| Crystal | Space group | Method | Result | measured |
|---|---|---|---|---|
| tetragonal magnesium niobate | P42/mnm | HSE06 hybrid DFT | theoretical min. direct gap 3.62 eV; theoretical E_g^SOC 3.58 eV | MgNb2O6 (Pbcn): optical gap = 4.2 eV (single crystal, 15 K, optical absorption edge) |
| tetragonal PdTc2O8 | P-4 | HSE06 hybrid DFT | theoretical min. direct gap 2.71 eV | - |
| monoclinic Zr2P4O13S | C2 | HSE06 hybrid DFT | theoretical min. direct gap 3.76 eV; theoretical E_g^SOC 3.73 eV | - |
| monoclinic Cs2RbSrSiS4Br | P21/c | HSE06 hybrid DFT | theoretical min. direct gap 4.24 eV; theoretical E_g^SOC 4.23 eV | - |
| tetragonal ZnGe5As2 | P-4m2 | HSE06 hybrid DFT | theoretical min. direct gap 0.10 eV; ρ 5.25 g/cm3; formation energy ΔE_cp relative to the most competing phases 18 meV/atom | - |
| monoclinic Tl2PdAs2Se5 | C2/c | HSE06 hybrid DFT | theoretical min. direct gap 1.15 eV; theoretical E_g^SOC 0.84 eV | - |
| Bi3CdGe3As5O24 | P3 | HSE06 hybrid DFT | theoretical min. direct gap 4.01 eV; ρ 6.78 g/cm3; formation energy ΔE_cp relative to the most competing phases 20 meV/atom | - |
| SrSi2O5 | Pnma | HSE06 hybrid DFT | theoretical min. direct gap 6.74 eV | - |
| monoclinic polyethylene | P21/m | HSE06+D3 | theoretical min. direct gap 7.78 eV; ρ 1.07 g/cm3 | - |
| laurite (ruthenium disulfide) | - | HSE06 hybrid DFT | theoretical min. direct gap 2.40 eV; ρ 6.25 g/cm3; formation energy ΔE_cp relative to the most competing phases -489 meV/atom | smallest direct gap = 1.85 eV, density = 6.248 g/cm³ (laurite, X-ray density) |
| monoclinic Cs2BiVO6 | P21/m | HSE06 hybrid DFT | theoretical min. direct gap 2.73 eV | - |
| orthorhombic TlMn2InTe4 | Ima2 | HSE06 hybrid DFT | theoretical min. direct gap 2.04 eV; theoretical E_g^SOC 1.77 eV | - |
| rhombohedral In2(PCl3)(PF6)2 | R3 | HSE06 hybrid DFT | theoretical min. direct gap 5.37 eV | - |
| tetragonal Zn4H2SCl4 | I-4 | HSE06 hybrid DFT | theoretical min. direct gap 5.30 eV; ρ 2.68 g/cm3; formation energy ΔE_cp relative to the most competing phases 53 meV/atom | - |
| LuCuZnAs2 | P3m1 | HSE06 hybrid DFT | theoretical min. direct gap 1.29 eV | - |
| trigonal Y3CNS | P3m1 | HSEsol | theoretical min. direct gap 0.64 eV; ρ 5.27 g/cm3; formation energy ΔE_cp relative to the most competing phases 58 meV/atom | - |
| orthorhombic potassium ditelluride | Pbam | HSE06 hybrid DFT | theoretical min. direct gap 1.01 eV; theoretical E_g^SOC 0.92 eV | - |
| Ca4RhV3O12 | P-1 | r²SCAN+U | theoretical min. direct gap 0.34 eV | - |
| monoclinic biphenyl | P21/c | HSE06+D3 | theoretical min. direct gap 4.29 eV; ρ 1.28 g/cm3; formation energy ΔE_cp relative to the most competing phases 147 meV/atom | - |
| CoSbS | P213 | HSE06 hybrid DFT | theoretical min. direct gap 1.58 eV | CoSbS (pararammelsbergite type, Pbca): band gap = 0.5 eV (thermal gap, from data above 600 K, resistivity vs temperature) |
| monoclinic Bi2O(SeO4)2 | C2/m | HSE06 hybrid DFT | theoretical min. direct gap 4.48 eV; theoretical E_g^SOC 3.80 eV | - |
| La3Au3Sb4 | I-43d | HSE06 hybrid DFT | theoretical min. direct gap 1.02 eV | smallest direct gap = 0.7 eV (polycrystal, optical reflectivity) |
| monoclinic Cs3BiTe3 | C2/c | HSE06 hybrid DFT | theoretical min. direct gap 1.94 eV; theoretical E_g^SOC 1.55 eV | - |
| Ba6V4SeS15 | R3c | HSE06 hybrid DFT | theoretical min. direct gap 2.45 eV | - |